Calculated properties

Crystal, Symmetry, System, Theory, Remark, Result, experiment
Hg7S4Se3, R3m, -, Stillinger-Weber (force field), -, VRH shear modulus G 21.67 GPa; Young's modulus E in the Hill approximation 58.10 GPa; elastic modulus C11 91.55 GPa; elastic modulus C12 47.80 GPa; elastic modulus C13 43.03 GPa; elastic modulus C33 95.37 GPa, -
Fe₃Mn₃Sn₂, P4mm, -, PET-OMat-S (machine-learned potential), -, VRH shear modulus G 56.23 GPa; Young's modulus E in the Hill approximation 130.8 GPa; elastic modulus C11 95.22 GPa; elastic modulus C12 39.56 GPa; elastic modulus C13 51.92 GPa; elastic modulus C33 109.9 GPa, -
3C-CSi, F4̄3m, -, DFT (r2SCAN), -, VRH shear modulus G 204.5 GPa; Young's modulus E in the Hill approximation 471.9 GPa; elastic modulus C11 414.3 GPa; elastic modulus C12 133.5 GPa; elastic modulus C44 263.2 GPa, "shear modulus 192 GPa (zinc blende (3C, beta), quoted earlier experiment), Young's modulus 460 GPa (β, single crystal, nanoindentation), C11 390 GPa (cubic), C12 146 GPa (β (zincblende)), C44 256 GPa (cubic)"
ordered Sr₀.₅Ca₀.₅Pt₅, P6/mmm, -, PET-MAD-S 1.6 (machine-learned potential), -, VRH shear modulus G 75.10 GPa; Young's modulus E in the Hill approximation 195.9 GPa; elastic modulus C11 240.1 GPa; elastic modulus C12 103.2 GPa; elastic modulus C13 122.5 GPa; elastic modulus C33 355.6 GPa, -
Bi2O2Se, I4/mmm, -, MACE-MPA-0 (machine-learned potential), -, VRH shear modulus G 18.12 GPa; Young's modulus E in the Hill approximation 50.89 GPa; elastic modulus C11 149.2 GPa; elastic modulus C12 79.08 GPa; elastic modulus C13 54.00 GPa; elastic modulus C33 129.6 GPa, Young's modulus 59.9 GPa
ordered Cd₀.₇₅Hg₀.₂₅S, P4̄3m, constrained to the Cd₃HgSe₄ lattice, DFT-PBEsol, -, VRH shear modulus G 19.41 GPa; Young's modulus E in the Hill approximation 48.41 GPa; elastic modulus C11 48.48 GPa; elastic modulus C12 23.60 GPa; elastic modulus C44 26.16 GPa, -
CaCd₂O₄Zn, Amm2, -, MACE-MPA-0 (machine-learned potential), -, VRH shear modulus G 19.86 GPa; Young's modulus E in the Hill approximation 55.31 GPa, -
C₅Ge₃W₂, I4̄m2, -, PET-MAD-S 1.6 (machine-learned potential), -, VRH shear modulus G 57.83 GPa; Young's modulus E in the Hill approximation 157.7 GPa; elastic modulus C11 310.2 GPa; elastic modulus C12 77.13 GPa; elastic modulus C13 168.7 GPa; elastic modulus C33 313.8 GPa, -
rock-salt VH, Fm-3m, -, MACE-MPA-0 (machine-learned potential), doubtful: the cell is unstable against strain in DFT, VRH shear modulus G 34.12 GPa; Young's modulus E in the Hill approximation 96.58 GPa; elastic modulus C11 211.8 GPa; elastic modulus C12 178.6 GPa; elastic modulus C44 55.09 GPa; Voigt-Reuss-Hill Poisson ratio ν_VRH 0.415, -
Al₂As₃In₂P, Pmm2, constrained to the In₂Al₂PSb₃ lattice, DFT-PBEsol, doubtful, "VRH shear modulus G 27.19 GPa; Young's modulus E in the Hill approximation 61.29 GPa; Voigt-Reuss-Hill Poisson ratio ν_VRH 0.127; polycrystalline P-wave velocity 4.080 km s⁻¹; speed of sound (shear waves, polycrystal) 2.667 km s⁻¹; θD from the mean sound velocity 282.3 K", -
SSn, Fm3̄m, constrained to the PbS lattice, DFT (r2SCAN), -, VRH shear modulus G 28.87 GPa; Young's modulus E in the Hill approximation 70.29 GPa; elastic modulus C11 97.90 GPa; elastic modulus C12 13.23 GPa; elastic modulus C44 22.25 GPa; Voigt-Reuss-Hill Poisson ratio ν_VRH 0.217, "SSn (Pnma): shear modulus 23.1 GPa (at room temperature, from the speeds of sound, on a sintered polycrystal); unstrained SSn (Pnma): Young's modulus 39.6 GPa (ultrasonic pulse echo), Poisson's ratio 0.37 (ultrasonic pulse echo)"
β-N₄Sn₃, -, -, DFT-PBE, doubtful, VRH shear modulus G 37.07 GPa; Young's modulus E in the Hill approximation 99.23 GPa; elastic modulus C11 143.1 GPa; elastic modulus C12 94.92 GPa; elastic modulus C13 53.55 GPa; elastic modulus C33 237.1 GPa, "N4Sn3 (γ, spinel, Fd-3m): shear modulus 64 GPa (nanoindentation)"
cubic TeZn, -, -, DFT (r2SCAN), -, VRH shear modulus G 25.91 GPa; Young's modulus E in the Hill approximation 66.24 GPa; elastic modulus C11 72.26 GPa; elastic modulus C12 38.51 GPa; elastic modulus C44 34.54 GPa, "shear modulus 23 GPa (polycrystal, 298 K), Young's modulus 64 GPa (zincblende, isotropic polycrystal average), C11 72.2 GPa (cubic), C12 40.7 GPa (300 K), C44 31.2 GPa (300 K)"
GaO₄Sb, P3₁21, -, SevenNet-0 (machine-learned potential), -, VRH shear modulus G 13.14 GPa; Young's modulus E in the Hill approximation 33.56 GPa; elastic modulus C11 33.29 GPa; elastic modulus C12 16.45 GPa; elastic modulus C13 17.53 GPa; elastic modulus C33 67.07 GPa, -
LaRhSn₃, I4mm, -, PET-OMat-S (machine-learned potential), -, VRH shear modulus G 21.01 GPa; Young's modulus E in the Hill approximation 57.59 GPa; elastic modulus C11 110.6 GPa; elastic modulus C12 55.52 GPa; elastic modulus C13 54.64 GPa; elastic modulus C33 116.1 GPa, -
Tl2O3, R-3c, -, DFT-PBE, doubtful, VRH shear modulus G 31.93 GPa; Young's modulus E in the Hill approximation 87.30 GPa; elastic modulus C11 184.0 GPa; elastic modulus C12 113.7 GPa; elastic modulus C13 74.77 GPa; elastic modulus C33 126.2 GPa, -
BaCaO₆Sn₂, P4/mmm, -, DFT-PBE, -, VRH shear modulus G 81.04 GPa; Young's modulus E in the Hill approximation 203.8 GPa; elastic modulus C11 261.8 GPa; elastic modulus C12 83.84 GPa; elastic modulus C13 75.08 GPa, -
Ni₂PdPt, Pmmm, -, SevenNet-0 (machine-learned potential), -, "VRH shear modulus G 63.18 GPa; Young's modulus E in the Hill approximation 172.8 GPa; Voigt-Reuss-Hill Poisson ratio ν_VRH 0.367; polycrystalline P-wave velocity 4.806 km s⁻¹; speed of sound (shear waves, polycrystal) 2.202 km s⁻¹; θD from the mean sound velocity 311.4 K", -
ordered Sn₀.₄Ge₀.₂Si₀.₄, R3m, -, MACE-MPA-0 (machine-learned potential), -, VRH shear modulus G 19.62 GPa; Young's modulus E in the Hill approximation 52.69 GPa; elastic modulus C11 73.46 GPa; elastic modulus C12 38.03 GPa; elastic modulus C13 44.14 GPa; elastic modulus C33 118.5 GPa, -
GaP, F4̄3m, constrained to the InP lattice, DFT-PBE, -, VRH shear modulus G 32.31 GPa; Young's modulus E in the Hill approximation 61.19 GPa; elastic modulus C11 58.20 GPa; elastic modulus C12 -1.44 GPa; elastic modulus C44 34.09 GPa; Voigt-Reuss-Hill Poisson ratio ν_VRH -0.053, "unstrained GaP (zincblende, F-43m): shear modulus 58 GPa (isotropic polycrystal average), Young's modulus 142.9 GPa (isotropic polycrystal average), Poisson's ratio 0.307"
CdHgSSe, Pmm2, -, r²SCAN+rVV10, -, "VRH shear modulus G 13.65 GPa; Young's modulus E in the Hill approximation 37.95 GPa; Voigt-Reuss-Hill Poisson ratio ν_VRH 0.391; polycrystalline P-wave velocity 3.421 km s⁻¹; speed of sound (shear waves, polycrystal) 1.450 km s⁻¹", -
CdHg₂Te₃, P3m1, -, Stillinger-Weber (force field), -, VRH shear modulus G 16.15 GPa; Young's modulus E in the Hill approximation 42.98 GPa; elastic modulus C11 66.05 GPa; elastic modulus C12 31.72 GPa; elastic modulus C13 29.41 GPa; elastic modulus C33 68.19 GPa, -
ordered InP₀.₆As₀.₄, I4̄m2, -, GFN1-xTB (tight binding), -, VRH shear modulus G 19.58 GPa; Young's modulus E in the Hill approximation 53.11 GPa; elastic modulus C11 93.18 GPa; elastic modulus C12 39.47 GPa; elastic modulus C13 52.24 GPa; elastic modulus C33 79.98 GPa, -
PtSiTa, F4̄3m, -, MACE-MPA-0 (machine-learned potential), -, VRH shear modulus G 18.28 GPa; Young's modulus E in the Hill approximation 53.53 GPa; elastic modulus C11 294.8 GPa; elastic modulus C12 226.0 GPa; elastic modulus C44 11.63 GPa; Voigt-Reuss-Hill Poisson ratio ν_VRH 0.464, -